{"formula": "cubic Al4 S1 Te3", "sg": "Pm-3m", "xc": "r2SCAN-L", "enthalpy of formation [eV atom⁻¹]": -0.23}
{"formula": "orthorhombic As2 Ga1 In4 P3", "sg": "Imm2", "xc": "PBEsol", "frequency of the lowest Γ-point optical mode (negative values denote imaginary frequencies) [cm^-1]": 47.67}
{"formula": "monoclinic Cl2 Hf1 Te2", "sg": "C2/m", "case": "(1 1 0) surface, slab thickness = 10.7 Å", "xc": "HSE06", "remark": "doubtful: it includes the strain energy of another functional's geometry", "surface energy σ [J/m^2]": 0.01}
{"formula": "Ag2RuBr6", "sg": "R-3", "case": "sheet, 2 layers", "xc": "LDA", "work function [eV]": 6.35}
{"formula": "Al1 Cu1 Mn1 Pt1", "case": "(110) film, approx. thickness 11 Å, Cd instead of the outermost Al", "xc": "HSE06", "average DOS within approximately ±0.2 eV of the Fermi level [states/eV per atom]": 0.311, "spin polarisation near the Fermi level [%]": -17.88, "maximum local spin moment [Bohr magnetons]": 4.376}
{"formula": "I2 Pb3 S2", "case": "(110) film, around 12 Å in thickness, indices relative to the ordered structure's axes, outermost Pb exchanged for Sn", "xc": "SCAN+rVV10", "electron affinity (EA) [eV]": 3.76}
{"formula": "tetragonal Ag4 O5 Te1", "sg": "I4/m", "xc": "r2SCAN", "remark": "doubtful", "enthalpy of formation [eV atom⁻¹]": -0.53}
{"formula": "hexagonal B2 Fe1", "sg": "P6_3/mmc", "xc": "MACE-MPA-0 (machine-learned potential)", "atomic volume [A^3/atom]": 7.4, "experiment": "B2 Fe1 (P6/mmm): volume = 8.12 Å³/atom (diffraction)"}
{"formula": "SbSe2", "sg": "C2/m", "case": "sheet, 1 layer", "xc": "LDA", "electron affinity (EA) [eV]": 4.06}
{"formula": "monoclinic Ge2 Mo1 Si6 W3", "sg": "C2/m", "xc": "r2SCAN", "cell parameter a [Å]": 8.532, "b-axis lattice constant [Å]": 3.237, "cell parameter along the c axis [Å]": 12.53}
{"formula": "B5N4P", "sg": "I-4", "case": "(100) surface, 6.0 Å film", "xc": "HSE06", "calculated E_g [eV]": 2.25}
{"formula": "rhombohedral Br6 Cu2 Te1", "sg": "R-3", "case": "sheet, 1 ML", "xc": "HSE06+D3", "electron affinity (EA) [eV]": 4.19}
{"formula": "monoclinic Al5 Ga1 N4 P2", "sg": "Cm", "case": "silicon substituting for phosphorus (Si_P) (site 2 of 2), on 1 of 8 sublattice sites", "xc": "AK13", "maximum local spin moment [Bohr magnetons]": 0.225}
{"formula": "MgLuAlO4", "sg": "R3m", "xc": "BEEF-vdW", "remark": "doubtful: it includes the strain energy of another functional's geometry", "enthalpy of formation [eV atom⁻¹]": -3.16}
{"formula": "tetragonal Pd1 Pt2 Ti2", "sg": "P4/mbm", "case": "zinc substituting for platinum (Zn_Pt), on 1 of 12 sublattice sites", "xc": "r2SCAN", "energy of substitution [eV]": 1.41}
{"formula": "orthorhombic Ca1 S1 Se3 Sr1", "sg": "Aem2", "xc": "r2SCAN", "mean S NN distance [Å]": 2.269}
{"formula": "triclinic Ni1 O2 Te1", "sg": "P1", "case": "neutral vacancy on the nickel sublattice (V_Ni) (site 4 of 4), 32 atoms per supercell", "xc": "r2SCAN50", "calculated largest E_g near the Fermi energy [eV]": 3.995, "calculated energy of the lowest unoccupied state relative to the highest occupied state [eV]": 3.995, "total spin magnetic moment of the cell [Bohr magnetons]": 2, "maximum local spin moment [Bohr magnetons]": 1.771}
{"formula": "D88 Ti5Si3", "case": "rhenium substituting for silicon (Re_Si), on 1 of 12 sublattice sites", "xc": "r2SCAN-L", "average DOS within approximately ±0.4 eV of the Fermi level [states/eV per atom]": 0.787}
{"formula": "ZnSb2", "sg": "P21/c", "case": "(001) surface, 4.3 Å film", "xc": "r2SCAN", "electron affinity (EA) [eV]": 4.56}
{"formula": "tetragonal Nb2 Pt1", "sg": "I4/mcm", "case": "(1 0 1) surface, slab thickness = 12.0 Å", "xc": "PBEsol", "remark": "doubtful: this method may have relaxed the cell to another structure than the given one", "work function [eV]": 4.40}
{"formula": "monoclinic Mo1 Re1 S4", "sg": "Cm", "case": "sheet, 1 ML", "xc": "rVV10", "ionisation energy [eV]": 4.86}
{"formula": "tetragonal As2 Mg4 P2 Pb1", "sg": "P4/mmm", "xc": "r2SCAN", "average DOS within approximately ±0.4 eV of the Fermi level [states/eV per atom]": 0.481}
{"formula": "NbMo3S2Se6", "sg": "P3m1", "case": "neutral S vacancy (site 1 of 2), 36-atom cell", "xc": "r2SCAN+rVV10", "average DOS within approximately ±0.4 eV of the Fermi level [states/eV per atom]": 0.279}
{"formula": "cubic AlSb", "case": "bromine substituting for antimony (Br_Sb), on 1 of 16 sublattice sites", "xc": "PBEsol", "remark": "doubtful: the moment doesn't fit the electron count, so bands are partly filled on this k-mesh", "total spin magnetic moment of the cell [Bohr magnetons]": 1.161, "maximum local spin moment [Bohr magnetons]": 0.056}
{"formula": "tetragonal Mg1 Rh2 W1", "sg": "P4/mmm", "xc": "HSE06", "average DOS within approximately ±0.4 eV of the Fermi level [states/eV per atom]": 0.484}
{"formula": "LaLu3Ni4Sn2", "sg": "Amm2", "xc": "PET-OMat-S (machine-learned potential)", "S-wave velocity of the polycrystalline material [km s⁻¹]": 1.974, "elastic Debye temperature θ_D [K]": 243.6}
{"formula": "cubic Ag", "sg": "Fm-3m", "case": "(3 1 1) surface, slab thickness = 4.9 Å", "xc": "PBEsol", "surface energy σ [J/m^2]": 1.17, "experiment": "Ag (Fm-3m): mean surface energy = 1.14 J/m² (crystal-vapor)"}
{"formula": "monoclinic Mn2 S4 Ti1", "sg": "Cm", "case": "(0 1 0) surface, slab thickness = 6.4 Å", "xc": "LDA", "average DOS within approximately ±0.2 eV of the Fermi level [states/eV per atom]": 0.657, "spin polarisation near the Fermi level [%]": -18.56, "maximum local spin moment [Bohr magnetons]": 2.983}
{"formula": "tetragonal Al4 As2 N1 P1", "sg": "I-42m", "xc": "HSE06", "remark": "doubtful", "hole eff. mass (directional harmonic avg.) [m₀]": 0.360}
{"formula": "AlB2", "sg": "P6/mmm", "case": "Mo substituting for Al, 1 in 24", "xc": "PBEsol", "remark": "doubtful", "average DOS within approximately ±0.4 eV of the Fermi level [states/eV per atom]": 0.129}
{"formula": "Ni2P2O7", "sg": "C2/m", "xc": "N12", "remark": "not the ground state", "maximum local spin moment [Bohr magnetons]": 1.593}
{"formula": "hexagonal Ge1 Na1 Sb1", "sg": "P6_3mc", "xc": "PBEsol", "atomic volume [A^3/atom]": 27.4}